Calculations on rhombohedral ZrBi2SrO6 (R3) with SevenNet-l3i5 (machine-learned potential) (remark: doubtful: the cell is unstable against strain in DFT) yield an elastic constant C44 of 27.10 GPa, a ν_H of 0.384, a longitudinal sound velocity v_l (polycrystalline) of 3.835 km s⁻¹, an aggregate shear-wave velocity V_S of 1.664 km s⁻¹ and a Debye characteristic temperature from elastic data of 220.9 K.
Calculations on tetragonal Zn5Pd4Zr (P4/mmm) with MACE-MPA-0 (machine-learned potential) (remark: doubtful: the cell is unstable against strain in DFT) yield an elastic constant C44 of 68.64 GPa and a ν_H of 0.371.
With SevenNet-l3i5 (machine-learned potential), we obtain for tetragonal Ni2CoTa (I-4m2) an elastic constant C44 of 85.21 GPa, a ν_H of 0.380, a longitudinal sound velocity v_l (polycrystalline) of 4.850 km s⁻¹, an aggregate shear-wave velocity V_S of 2.137 km s⁻¹ and a Debye characteristic temperature from elastic data of 310.2 K.
When Sn4Ir (P3121) is measured, the Debye temperature is 255 K (single crystal, calorimetric, low-temperature specific heat). Calculations on tetragonal Sn4Ir (P4/nbm) with PET-OMAD-S (machine-learned potential) yield an elastic constant C44 of 31.70 GPa, a ν_H of 0.309, a longitudinal sound velocity v_l (polycrystalline) of 3.568 km s⁻¹, an aggregate shear-wave velocity V_S of 1.877 km s⁻¹ and a Debye characteristic temperature from elastic data of 220.8 K.
Calculations on Ti2MoP2 (P4/mbm) with PET-OMAD-S (machine-learned potential) yield an elastic constant C44 of 113.8 GPa, a maximum zone-centre phonon frequency ω_max of the modelled cell of 387.3 1/cm, a ν_H of 0.263, a longitudinal sound velocity v_l (polycrystalline) of 7.076 km s⁻¹, an aggregate shear-wave velocity V_S of 4.014 km s⁻¹ and a Debye characteristic temperature from elastic data of 554.9 K.
Calculations on tetragonal AlCs2H4F (P4/mmm) with SevenNet-l3i5 (machine-learned potential) yield an elastic constant C44 of 11.96 GPa, a maximum zone-centre phonon frequency ω_max of the modelled cell of 1525 1/cm, a mixing energy relative to Cs2AlF5 and Cs2AlH5 in the P4/mmm structure of 38.01 meV/atom, a ν_H of 0.220, a longitudinal sound velocity v_l (polycrystalline) of 3.016 km s⁻¹ and an aggregate shear-wave velocity V_S of 1.807 km s⁻¹.
Calculations on tetragonal Cu4Pt5 (I4/mmm) with MACE-MPA-0 (machine-learned potential) yield an elastic constant C44 of 82.46 GPa, a ν_H of 0.357, a longitudinal sound velocity v_l (polycrystalline) of 4.138 km s⁻¹, an aggregate shear-wave velocity V_S of 1.949 km s⁻¹ and a Debye characteristic temperature from elastic data of 270.0 K.
With Stillinger-Weber (force field), we obtain for tetragonal ordered Hg0.6Zn0.4Te (I-4m2) an elastic constant C44 of 17.82 GPa, a ν_H of 0.343, a longitudinal sound velocity v_l (polycrystalline) of 3.062 km s⁻¹, an aggregate shear-wave velocity V_S of 1.495 km s⁻¹ and a Debye characteristic temperature from elastic data of 158.4 K.
With PET-OMat-S (machine-learned potential), we obtain for tetragonal Ni2PtRh (P4mm) an elastic constant C44 of 130.0 GPa, a ν_H of 0.310, a longitudinal sound velocity v_l (polycrystalline) of 5.003 km s⁻¹, an aggregate shear-wave velocity V_S of 2.627 km s⁻¹ and a Debye characteristic temperature from elastic data of 372.8 K.
With PBEsol+D3, we obtain for rhombohedral BiCaO3 (R-3) an elastic constant C44 of 53.55 GPa, a ν_H of 0.302, a longitudinal sound velocity v_l (polycrystalline) of 5.322 km s⁻¹, an aggregate shear-wave velocity V_S of 2.833 km s⁻¹ and a Debye characteristic temperature from elastic data of 379.7 K.
With EAM (force field), we obtain for tetragonal Co3WTi4 (P4/mmm) an elastic constant C44 of 91.55 GPa, a ν_H of 0.346, a longitudinal sound velocity v_l (polycrystalline) of 5.274 km s⁻¹, an aggregate shear-wave velocity V_S of 2.560 km s⁻¹ and a Debye characteristic temperature from elastic data of 347.8 K.
Calculations on LaTiNi2Ge2 (P-3m1) with SevenNet-l3i5 (machine-learned potential) yield an elastic constant C44 of 30.49 GPa, a ν_H of 0.362, a longitudinal sound velocity v_l (polycrystalline) of 4.765 km s⁻¹, an aggregate shear-wave velocity V_S of 2.215 km s⁻¹ and a Debye characteristic temperature from elastic data of 286.5 K.
With PET-OMat-S (machine-learned potential), we obtain for tetragonal Zn2BaSb2 (P4/nmm) an elastic constant C44 of 17.28 GPa, a ν_H of 0.360, a longitudinal sound velocity v_l (polycrystalline) of 3.147 km s⁻¹, an aggregate shear-wave velocity V_S of 1.470 km s⁻¹ and a Debye characteristic temperature from elastic data of 163.4 K.
Calculations on LaZn3Al (I4mm) with SevenNet-l3i5 (machine-learned potential) yield an elastic constant C44 of 19.00 GPa, a ν_H of 0.370, a longitudinal sound velocity v_l (polycrystalline) of 3.715 km s⁻¹, an aggregate shear-wave velocity V_S of 1.685 km s⁻¹ and a Debye characteristic temperature from elastic data of 207.6 K.
With PBEsol, we obtain for trigonal Ru2BaO6 (P-31m) an elastic constant C44 of 32.43 GPa and a ν_H of 0.345.
With PET-OMat-S (machine-learned potential), we obtain for rhombohedral Co8NbZr3 (R3m) an elastic constant C44 of 75.74 GPa and a ν_H of 0.297.
With SevenNet-l3i5 (machine-learned potential), we obtain for trigonal Ni3Co8Rh5 (P3m1) an elastic constant C44 of 59.44 GPa and a ν_H of 0.357.
Calculations on CaCuAs (I41md) with MACE-MPA-0 (machine-learned potential) yield an elastic constant C44 of 30.70 GPa, a ν_H of 0.278, a longitudinal sound velocity v_l (polycrystalline) of 4.758 km s⁻¹, an aggregate shear-wave velocity V_S of 2.638 km s⁻¹ and a Debye characteristic temperature from elastic data of 319.3 K.
Calculations on tetragonal ZrRb2Cl4Br2 (I4/m) with MACE-MPA-0 (machine-learned potential) yield an elastic constant C44 of 0.80 GPa, a ν_H of 0.311, a longitudinal sound velocity v_l (polycrystalline) of 1.425 km s⁻¹, an aggregate shear-wave velocity V_S of 0.746 km s⁻¹ and a Debye characteristic temperature from elastic data of 75.91 K.
With MACE-MPA-0 (machine-learned potential), we obtain for TiTa2NbMo4 (R-3m) an elastic constant C44 of 98.63 GPa, a ν_H of 0.376, a longitudinal sound velocity v_l (polycrystalline) of 5.265 km s⁻¹, an aggregate shear-wave velocity V_S of 2.346 km s⁻¹ and a Debye characteristic temperature from elastic data of 307.9 K.
With SevenNet-l3i5 (machine-learned potential), we obtain for rhombohedral InAg5 (R32) an elastic constant C44 of 12.46 GPa, a ν_H of 0.424, a longitudinal sound velocity v_l (polycrystalline) of 3.223 km s⁻¹, an aggregate shear-wave velocity V_S of 1.170 km s⁻¹ and a Debye characteristic temperature from elastic data of 149.0 K.
With PET-OMat-S (machine-learned potential), we obtain for WRu3Al2 (P4/mmm) an elastic constant C44 of 119.6 GPa, a ν_H of 0.302, a longitudinal sound velocity v_l (polycrystalline) of 5.766 km s⁻¹, an aggregate shear-wave velocity V_S of 3.071 km s⁻¹ and a Debye characteristic temperature from elastic data of 423.1 K.
With PET-OMat-S (machine-learned potential), we obtain for CoCu2 (P-6m2) an elastic constant C44 of 44.31 GPa, a ν_H of 0.335, a longitudinal sound velocity v_l (polycrystalline) of 5.129 km s⁻¹, an aggregate shear-wave velocity V_S of 2.557 km s⁻¹ and a Debye characteristic temperature from elastic data of 378.5 K.
With SevenNet-0 (machine-learned potential), we obtain for VMn2Al5 (I4/mmm) (remark: doubtful: it relaxed to a cell whose proportions differ from the given one's by over 8%) an elastic constant C44 of 54.11 GPa, a ν_H of 0.396, a longitudinal sound velocity v_l (polycrystalline) of 5.869 km s⁻¹, an aggregate shear-wave velocity V_S of 2.437 km s⁻¹ and a Debye characteristic temperature from elastic data of 341.3 K.
With HISS, we obtain for CrCoPt2 (P4/mmm) (remark: doubtful) an elastic constant C44 of 95.83 GPa, a ν_H of 0.271, a longitudinal sound velocity v_l (polycrystalline) of 4.406 km s⁻¹, an aggregate shear-wave velocity V_S of 2.470 km s⁻¹ and a Debye characteristic temperature from elastic data of 335.5 K.
Calculations on tetragonal Zn3AuCa (I4mm) with PET-OMat-S (machine-learned potential) yield an elastic constant C44 of 18.80 GPa, a ν_H of 0.401, a longitudinal sound velocity v_l (polycrystalline) of 3.242 km s⁻¹, an aggregate shear-wave velocity V_S of 1.320 km s⁻¹ and a Debye characteristic temperature from elastic data of 163.9 K.
Calculations on tetragonal TlAuS2 (P4/mbm) with MACE-MPA-0 (machine-learned potential) yield an elastic constant C44 of 1.30 GPa, a ν_H of 0.381, a longitudinal sound velocity v_l (polycrystalline) of 1.976 km s⁻¹, an aggregate shear-wave velocity V_S of 0.867 km s⁻¹ and a Debye characteristic temperature from elastic data of 96.90 K.
Calculations on hexagonal Nb4C2SiGe (P-6m2) with PET-OMAD-S (machine-learned potential) yield an elastic constant C44 of 160.7 GPa, a ν_H of 0.272, a longitudinal sound velocity v_l (polycrystalline) of 6.619 km s⁻¹, an aggregate shear-wave velocity V_S of 3.702 km s⁻¹ and a Debye characteristic temperature from elastic data of 510.4 K.
Calculations on tetragonal Al2NiPtCo2 (P4mm) with MACE-MPA-0 (machine-learned potential) yield an elastic constant C44 of 129.1 GPa, a ν_H of 0.318, a longitudinal sound velocity v_l (polycrystalline) of 5.507 km s⁻¹, an aggregate shear-wave velocity V_S of 2.842 km s⁻¹ and a Debye characteristic temperature from elastic data of 410.7 K.
Calculations on Fe4CoAl (P4/mmm) with EAM (force field) (remark: doubtful: it relaxed to a cell whose proportions differ from the given one's by over 8%) yield an elastic constant C44 of 99.59 GPa, a ν_H of 0.311, a longitudinal sound velocity v_l (polycrystalline) of 5.876 km s⁻¹, an aggregate shear-wave velocity V_S of 3.075 km s⁻¹ and a Debye characteristic temperature from elastic data of 446.1 K.
With PET-OMat-S (machine-learned potential), we obtain for rhombohedral AgBS2 (R3c) (remark: doubtful: it relaxed to a cell whose proportions differ from the given one's by over 8%) an elastic constant C44 of 4.99 GPa and a ν_H of 0.359.
Calculations on tetragonal NiPdPtFe (I-4m2) with EAM (force field) yield an elastic constant C44 of 93.02 GPa, a ν_H of 0.382, a longitudinal sound velocity v_l (polycrystalline) of 4.420 km s⁻¹, an aggregate shear-wave velocity V_S of 1.931 km s⁻¹ and a Debye characteristic temperature from elastic data of 277.2 K.